{"compound": "Na3NbS2Se2", "space_group": "Fmm2", "method": "DD-RSH-CAM", "calculated widest gap near the Fermi level [eV]": 2.810, "calculated gap between filled and empty levels [eV]": 2.810}
{"compound": "MgPbF6", "space_group": "R-3", "method": "TM", "calculated widest gap near the Fermi level [eV]": 4.428, "calculated gap between filled and empty levels [eV]": 3.542}
{"compound": "Cu3PS2Se2", "space_group": "Pmn21", "method": "DFT-LDA", "calculated widest gap near the Fermi level [eV]": 0.452, "calculated gap between filled and empty levels [eV]": 0.452}
{"compound": "Ag3PSe4", "space_group": "I-42m", "method": "HSE", "calculated widest gap near the Fermi level [eV]": 1.278, "calculated gap between filled and empty levels [eV]": 1.278}
{"compound": "Y3Sc2GaN6", "space_group": "Cm", "method": "r²SCAN", "calculated widest gap near the Fermi level [eV]": 1.111, "calculated gap between filled and empty levels [eV]": 1.111}
{"compound": "In2GaP2As", "space_group": "Cm", "method": "rev-vdW-DF2", "calculated widest gap near the Fermi level [eV]": 0.258, "calculated gap between filled and empty levels [eV]": 0.258}
{"compound": "YCuPbS3", "space_group": "Pnma", "system": "Bi(Pb) center, site fraction 1/8", "method": "PBEsol0", "remark": "doubtful", "calculated widest gap near the Fermi level [eV]": 1.263}
{"compound": "K3Ag3Sb2", "space_group": "R-3m", "system": "Ge substituting for Sb, 1 in 8", "method": "HSE", "calculated widest gap near the Fermi level [eV]": 1.002, "calculated gap between filled and empty levels [eV]": 0.000, "net spin moment of the cell [μB]": 1, "largest spin moment on one atom [μB]": 0.279}
{"compound": "NaIn2GaI4", "space_group": "P2/m", "system": "neutral V(I) center (next to 1 Ga, 3 In and 2 Na), periodic cell with 32 atoms", "method": "sX-LDA", "remark": "doubtful: a hybrid seldom loses a moment, so this one has probably kept a false state from its start", "calculated widest gap near the Fermi level [eV]": 1.134, "calculated gap between filled and empty levels [eV]": 0.000, "net spin moment of the cell [μB]": 0.000, "largest spin moment on one atom [μB]": 0.000}
{"compound": "ordered Cd1.5Zn0.5SnO4", "space_group": "Imm2", "system": "neutral Zn(Cd) center (4-fold site), periodic cell with 28 atoms", "method": "r²SCAN+D3(BJ)-ATM", "calculated widest gap near the Fermi level [eV]": 0.982, "calculated gap between filled and empty levels [eV]": 0.982}
{"compound": "Cs2AgIrCl6", "space_group": "Fm-3m", "system": "neutral V(Cs) center, periodic cell with 30 atoms", "method": "GGA-PBEsol", "calculated widest gap near the Fermi level [eV]": 0.429, "calculated gap between filled and empty levels [eV]": 0.000}
{"compound": "Mg2BiVO6", "space_group": "Cmcm", "method": "HSE", "calculated widest gap near the Fermi level [eV]": 4.744, "calculated gap between filled and empty levels [eV]": 4.744}
{"compound": "KIBr6", "space_group": "C2/m", "system": "Ba(K) center, site fraction 1/4", "method": "HSE", "remark": "doubtful: the run may have ended in a false, metastable or unconverged electronic or spin state", "calculated widest gap near the Fermi level [eV]": 1.833, "calculated gap between filled and empty levels [eV]": 0.000}
{"compound": "ordered CdS0.875Se0.125", "space_group": "R3m", "system": "neutral H(i) center, periodic cell with 48 atoms", "method": "GGA-PBEsol", "calculated widest gap near the Fermi level [eV]": 0.777, "calculated gap between filled and empty levels [eV]": 0.000}
{"compound": "MgPdF6", "space_group": "R-3", "method": "HSE", "calculated widest gap near the Fermi level [eV]": 4.170, "calculated gap between filled and empty levels [eV]": 4.170}
{"compound": "stannite Cu2CdSnSe4", "space_group": "I-42m", "method": "PBEsol0", "remark": "doubtful: differences from other cells or methods may come from unequal k-meshes, smearings or other settings", "calculated widest gap near the Fermi level [eV]": 1.388, "calculated gap between filled and empty levels [eV]": 1.388, "experimental value": "band gap 0.89 eV (tetragonal)"}
{"compound": "Mo2RuSe4", "space_group": "P-1", "system": "W(Mo) center (site 1 of 2), site fraction 1/8", "method": "r²SCANh+SOC", "calculated widest gap near the Fermi level [eV]": 0.948, "calculated gap between filled and empty levels [eV]": 0.948, "experimental value": "undoped Mo2RuSe4 (Chevrel phase, R-3): band gap 1.3 eV"}
{"compound": "ordered InP0.375As0.625", "space_group": "R3m", "system": "neutral V(As) center (site 5 of 5), periodic cell with 48 atoms", "method": "r²SCAN0", "remark": "doubtful", "calculated widest gap near the Fermi level [eV]": 0.242, "net spin moment of the cell [μB]": 1}
{"compound": "SbSI", "space_group": "C2/m", "system": "neutral Sb-on-I antisite, 36-atom cell", "method": "rVV10", "calculated widest gap near the Fermi level [eV]": 0.634, "calculated gap between filled and empty levels [eV]": 0.634, "experimental value": "undoped SbSI (phase not stated): optical gap 1.92 eV (optical absorption)"}
{"compound": "hexagonal LiO", "space_group": "P63/mmc", "system": "Ni substituting for Li (site 2 of 2), 1 in 16", "method": "HISS", "remark": "doubtful", "calculated widest gap near the Fermi level [eV]": 2.914, "experimental value": "undoped LiO (P63/mmc): optical gap 3.0 eV (powder, 295 K, UV/Vis diffuse reflectance)"}
{"compound": "NaRaIrH6", "space_group": "F-43m", "system": "neutral O(i) center, periodic cell with 36 atoms", "method": "HSE", "calculated widest gap near the Fermi level [eV]": 2.120, "calculated gap between filled and empty levels [eV]": 0.497, "net spin moment of the cell [μB]": 2, "largest spin moment on one atom [μB]": 1.343}
{"compound": "ordered In0.625Ga0.375Se", "space_group": "Pm", "method": "r²SCAN+rVV10", "calculated widest gap near the Fermi level [eV]": 0.825, "calculated gap between filled and empty levels [eV]": 0.825}
{"compound": "ordered Mg0.25Hg0.25Zn0.5Te", "space_group": "I-4", "system": "Sb(Hg) center, site fraction 1/4", "method": "HSE", "calculated widest gap near the Fermi level [eV]": 0.641, "calculated gap between filled and empty levels [eV]": 0.000}
{"compound": "Ga5P4Sb", "space_group": "Cm", "system": "Sn substituting for Ga (site 3 of 5), 1 in 15", "method": "r²SCAN", "calculated widest gap near the Fermi level [eV]": 1.046, "calculated gap between filled and empty levels [eV]": 0.000}
{"compound": "CuAlI4", "space_group": "I-4", "system": "Si(Al) center, site fraction 1/5", "method": "GGA-PBEsol", "remark": "doubtful", "calculated widest gap near the Fermi level [eV]": 1.346}
{"compound": "NaLiSeO4", "space_group": "I-4", "system": "N substituting for O, 25% N", "method": "HSE", "calculated widest gap near the Fermi level [eV]": 2.803, "calculated gap between filled and empty levels [eV]": 2.803, "net spin moment of the cell [μB]": 1, "largest spin moment on one atom [μB]": 0.585}
{"compound": "Sn2GeSi3N8", "space_group": "R3m", "method": "DFT-LDA", "calculated widest gap near the Fermi level [eV]": 1.708, "calculated gap between filled and empty levels [eV]": 1.708}
{"compound": "ordered Hg0.5Zn0.5Te", "space_group": "P3m1", "system": "Cl(Te) center (next to 4 Hg), site fraction 1/16", "method": "HSE", "calculated widest gap near the Fermi level [eV]": 0.539, "calculated gap between filled and empty levels [eV]": 0.000}
{"compound": "ordered Cd1.5Zn6.5AuSe6Te3", "space_group": "Cm", "system": "dopant pair: middle", "method": "HSE", "calculated widest gap near the Fermi level [eV]": 1.304, "calculated gap between filled and empty levels [eV]": 0.000}
{"compound": "ZrSe3", "space_group": "P21/m", "method": "HSE", "calculated widest gap near the Fermi level [eV]": 1.080, "calculated gap between filled and empty levels [eV]": 1.080, "experimental value": "optical gap 1.2 eV (ZrSe3 type, optical absorption)"}
{"compound": "In3Al3PAs5", "space_group": "R3", "system": "Si(Al) center (site 3 of 3), site fraction 1/6", "method": "HSE", "calculated widest gap near the Fermi level [eV]": 1.100, "calculated gap between filled and empty levels [eV]": 0.000}
{"compound": "ScIn2N3", "space_group": "Immm", "method": "PBE0-1/3", "calculated widest gap near the Fermi level [eV]": 3.110, "calculated gap between filled and empty levels [eV]": 3.110}